At the LDA level, the Br(Se) defect in triclinic CdAl2S3Se (P1, triclinic) (on 1 of 5 sublattice sites) shows a theoretical largest E_g near the Fermi energy of 2.066 eV and a theoretical HOMO-LUMO energy gap ΔE_HL of 0.000 eV. According to HSE06, the Rh(Al) defect (4-fold site) in rhombohedral Al4C3 (on 1 of 28 sublattice sites) has a theoretical largest E_g near the Fermi energy of 1.468 eV and a theoretical HOMO-LUMO energy gap ΔE_HL of 1.468 eV. When undoped Al4C3 (R-3m) is measured, the band gap is 2.3 eV (single crystal, optical absorption). According to r2SCAN, the Se(In) defect in corundum-type In2O3 (R-3c, rhombohedral) (on 1 of 16 sublattice sites) has a theoretical largest E_g near the Fermi energy of 1.480 eV and a theoretical HOMO-LUMO energy gap ΔE_HL of 0.000 eV. Measurements on undoped In2O3 (corundum type, R-3c) find a band gap of 3.0 eV (approximate). According to HSE06, the Au(Ag) defect in orthorhombic AgCu2PS4 (Pmn21, orthorhombic) (on 1 of 4 sublattice sites) has a theoretical largest E_g near the Fermi energy of 2.235 eV and a theoretical HOMO-LUMO energy gap ΔE_HL of 2.235 eV. According to vdW-DF-cx, the neutral V(O) defect (site 1 of 2) in monoclinic CuAsO4 (C2/c, monoclinic) (calculated in a cell of 36 atoms) has a theoretical largest E_g near the Fermi energy of 0.687 eV and a theoretical HOMO-LUMO energy gap ΔE_HL of 0.687 eV. At the HSE06 level, the neutral V(Ge) defect (site 4 of 4) in monoclinic Ge4SSe3 (Pc, monoclinic) (calculated in a cell of 32 atoms) shows a theoretical largest E_g near the Fermi energy of 0.873 eV and a theoretical HOMO-LUMO energy gap ΔE_HL of 0.593 eV. In experiments on GeS0.25Se0.75 (alloy, Pnma), the band gap is 1.27 eV (nanostructure, diffuse reflectance). According to HSE06, monoclinic In2Ga5P7 (Cm, monoclinic) has a theoretical largest E_g near the Fermi energy of 2.173 eV and a theoretical HOMO-LUMO energy gap ΔE_HL of 2.173 eV. According to r2SCAN, Zn substituting for Sc (site 1 of 2) in Y3ScO6 (R-3) (1 in 4) has a theoretical largest E_g near the Fermi energy of 4.712 eV and a theoretical HOMO-LUMO energy gap ΔE_HL of 0.000 eV. According to HSE06, the Li(Ta) defect in trirutile Ta2VO6 (on 1 of 8 sublattice sites) (remark: not the ground state; doubtful) has a theoretical largest E_g near the Fermi energy of 1.781 eV. According to HSE06, the Re(Cu) defect in stannite-type Cu2HgGeS4 (on 1 of 8 sublattice sites) (remark: doubtful: the moment doesn't fit the electron count, so bands are partly filled on this k-mesh) has a theoretical largest E_g near the Fermi energy of 0.413 eV, a theoretical HOMO-LUMO energy gap ΔE_HL of 0.000 eV, a total magnetic moment per cell of 1 μ_B and a largest on-site spin moment of 0.489 μ_B. Experimentally, undoped Cu2HgGeS4 (high-temperature orthorhombic, Pmn21) has a band gap of 1.6 eV. According to DD-r2SCANH, PbGeP2O8 (C2/c) has a theoretical largest E_g near the Fermi energy of 7.569 eV and a theoretical HOMO-LUMO energy gap ΔE_HL of 7.569 eV. At the DD-r2SCANH level, the Rb(Cs) defect in tetragonal Cs2ThBrI5 (I4mm, tetragonal) (on 1 of 8 sublattice sites) shows a theoretical largest E_g near the Fermi energy of 5.101 eV and a theoretical HOMO-LUMO energy gap ΔE_HL of 5.101 eV. At the B1WC level, GeSi7 (Pmn21) shows a theoretical largest E_g near the Fermi energy of 1.236 eV and a theoretical HOMO-LUMO energy gap ΔE_HL of 1.236 eV. According to HSE06, the C(P) defect (site 5 of 6) in monoclinic GaAl6NP6 (Cm, monoclinic) (on 1 of 18 sublattice sites) has a theoretical largest E_g near the Fermi energy of 1.496 eV and a theoretical HOMO-LUMO energy gap ΔE_HL of 0.000 eV. According to PBE0-1/3, the neutral V(H) defect (site 2 of 2) in trigonal NaAcFeH6 (P3m1, trigonal) (calculated in a cell of 27 atoms) has a theoretical largest E_g near the Fermi energy of 3.239 eV, a theoretical HOMO-LUMO energy gap ΔE_HL of 3.239 eV, a total magnetic moment per cell of 1 μ_B and a largest on-site spin moment of 0.372 μ_B. At the HSE06 level, the Si(P) defect (site 1 of 4) in monoclinic Ga5AlP4As2 (Pm, monoclinic) (on 1 of 8 sublattice sites) shows a theoretical largest E_g near the Fermi energy of 1.559 eV and a theoretical HOMO-LUMO energy gap ΔE_HL of 0.000 eV. According to PBEsol, the neutral Hf(Sn) defect in rhombohedral Mg2HfSnO6 (R3, rhombohedral) (calculated in a cell of 40 atoms) has a theoretical largest E_g near the Fermi energy of 3.930 eV and a theoretical HOMO-LUMO energy gap ΔE_HL of 3.930 eV. According to GW (G0W0 from r2SCAN), triclinic In2Ga5P2As5 (P1, triclinic) has a theoretical largest E_g near the Fermi energy of 1.345 eV and a theoretical HOMO-LUMO energy gap ΔE_HL of 1.345 eV. At the DSH level, pyrochlore Ca2Ta2O7 shows a theoretical largest E_g near the Fermi energy of 4.816 eV and a theoretical HOMO-LUMO energy gap ΔE_HL of 4.816 eV. At the HSE06 level, the Bi(Sb) defect (site 3 of 4) in monoclinic Ge2Sb4SeTe7 (Pm, monoclinic) (on 1 of 8 sublattice sites) shows a theoretical largest E_g near the Fermi energy of 0.251 eV and a theoretical HOMO-LUMO energy gap ΔE_HL of 0.251 eV. According to GW (G0W0 from r2SCAN), matlockite-type BiOBr has a theoretical largest E_g near the Fermi energy of 3.184 eV and a theoretical HOMO-LUMO energy gap ΔE_HL of 3.184 eV. In the lab, BiOBr (P4/nmm) shows a band gap of 2.75 eV (indirect). At the PBEsol level, a neutral S vacancy (next to 4 Zn) in MgZn5S3Se3 (Cm) (36-atom cell) shows a theoretical largest E_g near the Fermi energy of 1.787 eV and a theoretical HOMO-LUMO energy gap ΔE_HL of 1.787 eV. According to HISS, the Mg(Sr) defect in scheelite-type SrMoO4 (on 1 of 4 sublattice sites) has a theoretical largest E_g near the Fermi energy of 6.110 eV and a theoretical HOMO-LUMO energy gap ΔE_HL of 6.110 eV. According to DD-RSH-CAM, BaMnO3 (R3m) has a theoretical largest E_g near the Fermi energy of 4.136 eV, a theoretical HOMO-LUMO energy gap ΔE_HL of 4.136 eV and a largest on-site spin moment of 3.019 μ_B. Experiment gives BaMnO3 (hexagonal, P63/mmc) an ordered moment of 3 μB (for Mn, 1.8 K).